Calculated properties

hybrid DFT (HSE06) predicts that LiAlSiO4 (I-4) has a calculated smallest direct gap of 7.527 eV.
HSE12 predicts that Mg2PbSiSb4 (I-4) has a calculated smallest direct gap of 1.103 eV.
hybrid DFT (HSE06) gives HgCaNaSb (F-43m, no. 216) a calculated smallest direct gap of 0.681 eV.
DFT (PBEsol) gives Zn3BeS4 (I-42m, no. 121) a calculated smallest direct gap of 2.744 eV.
hybrid DFT (HSE06) gives ordered Al0.25In0.75P (P-43m, no. 215) (-3% axial strain in the [111] direction) a calculated smallest direct gap of 1.971 eV. In the lab, Al0.25In0.75P (alloy, P63mc) shows a band gap of 2.05 eV (nanostructure, 300 K, cathodoluminescence).
EV93 gives ScAuGe (F-43m) a calculated smallest direct gap of 1.022 eV.
HSE12s predicts that CaSrPI (R3m, no. 160) has a calculated smallest direct gap of 2.561 eV.
M05 predicts that AlBN2 (Pmc2_1, no. 26) (P = 6 GPa) has a calculated smallest direct gap of 7.188 eV.
DD-r²SCANH gives Rb2TeCl4I2 (I4/m, no. 87) a calculated smallest direct gap of 3.741 eV.
rMGGAC predicts that InAl5P6 (C222) (remark: doubtful: the run may have ended in a false, metastable or unconverged electronic or spin state) has a calculated smallest direct gap of 2.294 eV.
hybrid DFT (HSE06) gives TiSiC2 (P-4m2, no. 115) (P = 4.5 GPa) a calculated smallest direct gap of 1.536 eV.
DFT-LDA gives Ca4SeS2Te (Pmmm, no. 47) a calculated smallest direct gap of 1.709 eV.
HSEsol predicts that lead metastannate (R-3, no. 148) (P = 6 GPa) has a calculated smallest direct gap of 3.869 eV. Experimentally, PbSnO3 (Fd-3m) at ambient pressure has a band gap of 2.8 eV (powder, UV-vis diffuse reflectance).
evGW0@r²SCAN predicts that Li2InGaSe4 (I-4) has a calculated smallest direct gap of 3.509 eV.
DFT (PBEsol) gives ordered Mg0.5Zn0.5O (R3m, no. 160) (-0.5% biaxial strain parallel to (0001)) a calculated smallest direct gap of 1.433 eV. Measurements on Mg0.5Zn0.5O (alloy, P63mc) find a band gap of 4.5 eV (film).
hybrid DFT (HSE06) predicts that Sr2CdSb2 (Cmc21) (-1% uniaxial strain along [001]) has a calculated smallest direct gap of 1.275 eV, an energy relative to the unstrained cell of 0.269 meV/atom and a uniaxial stress, positive in tension of -0.249 GPa.
hybrid DFT (HSE06) predicts that ordered Mg0.5Cd0.5Te (P-4m2, no. 115) (+3% biaxial strain parallel to (001), zero out-of-plane strain) has a calculated smallest direct gap of 2.039 eV.
r²SCAN0 gives InLu7O12 (Pm, no. 6) a calculated smallest direct gap of 5.118 eV.
DD-RSH-CAM predicts that SnRbP (R3m, no. 160) (lattice fixed to that of KSnP) has a calculated smallest direct gap of 1.375 eV.
hybrid DFT (HSE06) predicts that Ca3GeO (Imma) (+1.5% biaxial strain in the (001) plane) has a calculated smallest direct gap of 0.594 eV, an energy relative to the unstrained cell of 4.150 meV/atom and a mean in-plane stress, positive in tension of 2.050 GPa. In the lab, unstrained Ca3GeO (Imma) shows a band gap of 0.8 eV (powder, diffuse reflectance).
hybrid DFT (HSE06) gives Al2Ga2BN5 (Imm2, no. 44) a calculated smallest direct gap of 4.447 eV.
hybrid DFT (HSE06) gives LaLi3As2 (P-3m1, no. 164) (lattice fixed to that of Li3LaSb2) a calculated smallest direct gap of 1.620 eV.
hybrid DFT (HSE06) gives PbSnAg2Br6 (Cm, no. 8) (-1% biaxial strain parallel to (001)) a calculated smallest direct gap of 3.616 eV.
hybrid DFT (HSE06) predicts that In3Al2N5 (Imm2) has a calculated smallest direct gap of 1.797 eV. Measurements on Al0.40In0.60N (alloy, P63mc) find an optical gap of 2.3 eV (film, 298 K, apparent gap, high residual carrier concentration, optical transmittance).